hexagonal Mo5Ge3 (space group No. 193) / r2SCAN+rVV10 / unit cell dimension a: 7.397 Å / lattice parameter c: 5.099 Å
perovskite KNiF3 (space group No. 221) / MS2 / V/N: 12.9 Å³ per atom
pyrochlore Yb2Ti2O7 / r2SCAN / unit cell dimension a: 10.016 Å; vs measured: a = 10.03 Å (pyrochlore)
galena (PbS) (space group No. 225), based on the r²SCAN-rVV10 crystal structure / G0W0@r2SCAN, plus r2SCAN's shift by spin-orbit coupling / calculated min. direct gap: 0.42 eV; vs measured: smallest direct gap 0.41 eV (rocksalt, 300 K)
K2Si2O5 (space group Cc) / vdW-DF2 / E_f: -2.71 eV per atom; vs measured: formation enthalpy -2508.7 kJ/mol (monoclinic, 298 K)
alpha-BaZn2As2 (space group No. 62) / r2SCAN / V/N: 23.2 Å³ per atom; vs measured: volume 23.19 Å³/atom (diffraction)
orthorhombic CuSe3Br (space group No. 53) / OFR2 / E_f: -0.16 eV per atom
gamma-Ge3N4 (space group No. 227) / revPBE+D3 / unit cell dimension a: 8.238 Å; vs measured: a = 8.213 Å (γ, spinel)
trigonal EuMg2Sb2 (space group No. 164) / HSE06 / V/N: 29.9 Å³ per atom; vs measured: volume 29.49 Å³/atom (diffraction)
monoclinic Rb2Zn3(SeO3)4 (space group No. 14) / LAK / calculated min. direct gap: 4.60 eV
geikielite (MgTiO3) (space group R-3) / RPBE / V/N: 10.8 Å³ per atom; vs measured: volume 10.25 Å³/atom (diffraction)
double perovskite Cs2NaFeCl6 / r2SCAN+D3 (remark: with HSE06's ε∞) / highest zone-center phonon frequency with LO-TO splitting: 300 cm-1